Calculated properties

At the r2SCAN+rVV10 level, GeI3(02-21) (R-3, rhombohedral) shows a surface energy of 0.12 J/m2. According to HSE06, Ag2BaSe2 (P-3m1, trigonal) has a computed band gap of 1.61 eV. At the r2SCAN level, MoCaO4 (F-43m, cubic) shows a formation energy of -2.57 eV/atom. In experiments on MoCaO4 (I41/a), the formation enthalpy is -1546 kJ/mol (298 K, Kubaschewski's thermochemical tables). At the r2SCAN level, cubic quadruple perovskite Mn7CdO12 shows a volume of 9.9 Å³/atom. According to r2SCAN+U+rVV10, NiSeO3 (Pnma, orthorhombic) has a largest atomic moment of 1.71 μB, a magnetisation of 0.00 T and a lead of parallel spins over the best other order of -20.7 meV per magnetic atom. In the lab, NiSeO3 (Pnma) shows an ordered moment of 2.11 μB (for Ni, 2.3 K, neutron powder diffraction). According to r2SCAN, TmCu3Ni4O12 (Im-3) has a volume of 9.1 Å³/atom. According to derived from a Pourbaix diagram (r2SCAN, with tabulated energies of ions and oxides), GaCo5Mn6 (Cmmm, orthorhombic) has a largest driving force per Co atom to decompose in water at pH 14 from −0.2 to 0.2 V of 2.612 eV. At the r2SCAN level, Ru3Tc (P6_3/mmc, hexagonal) shows a density of 12.21 g/cm³, an energy above competing phases of -20 meV/atom, a cohesive energy of 6.35 eV/atom and a states at Fermi level of 0.73 per eV per atom.